First-principles data

[MS-PBEl] Sr2CuGa3 [P-6m2]: formation energy = -0.37 eV/atom
[DFT (PBEsol)] ordered AlP0.75As0.25 [P-4m2]: lowest optical phonon at the zone centre (negative if imaginary) = 92.77 cm⁻¹, mean electronic relative permittivity = 8.584, long-wavelength refractive index (mean over directions) = 2.930
[HISS] TiPt2Se6 [P-3m1], at 4 gigapascals: density of states within about 0.2 eV of the Fermi level = 0.117 states/eV per atom
[DFT (PBEsol)] CoAl2 [Cmcm]: lowest optical phonon at the zone centre (negative if imaginary) = 150.0 cm⁻¹
[DFT (PBEsol)] HfTiSi [Fmmm]: volume = 16.7 Å³/atom
[DFT (PBEsol)] cubic double perovskite Sr2MnWO6 [Fm-3m] (remark: doubtful): volume = 11.5 Å³/atom [experiment: Sr2MnWO6 (P21/c): volume 12.92 Å³/atom (diffraction)]
[r2SCAN+D3(BJ)-ATM] Ca4Au2AsP [P2/m]: volume = 26.6 Å³/atom
[DFT-LDA] Sc2C [P-3m1] (remark: without LO-TO splitting): highest zone-center phonon = 488 cm-1